Zr3VIn2C2 in P3m1; DFT (PBEsol); volume: 16.7 Å3/atom
NaHgSe in C2/m, monoclinic; optB88-vdW; volume: 28.6 Å3/atom
MgCO3 in P321, -1% uniaxial strain along [0001]; DFT (PBEsol); volume: 9.4 Å3/atom; vs experiment: unstrained MgCO3 (R-3c): volume 9.31 Å³/atom (diffraction)
Nb2CrMn in Fm-3m, cubic; DFT (PBEsol); volume: 14.1 Å3/atom
CuAl2-type AgIn2; PET-OMat-S (machine-learned potential); volume: 23.4 Å3/atom; vs experiment: volume 22.17 Å³/atom (diffraction)
Mg2Cd2Se2TeS in P1, triclinic; DFT (PBEsol); volume: 27.7 Å3/atom
Mg3Cu2Se5 in R-3m; MACE-MPA-0 (machine-learned potential); volume: 19.5 Å3/atom
Pb6SiO8 in F-43m; DFT (PBEsol); volume: 19.7 Å3/atom
MnCoTe in F-43m; DFT (r2SCAN); volume: 16.6 Å3/atom
Sr2Au2ZnSi5 in Amm2, orthorhombic, +0.5% [100] uniaxial strain; r2SCAN+SOC; volume: 19.7 Å3/atom
W3Mo5 in C2, monoclinic; DFT (r2SCAN); volume: 15.7 Å3/atom
Ca3SeC3 in Cmmm, orthorhombic; optB86b-vdW; volume: 20.8 Å3/atom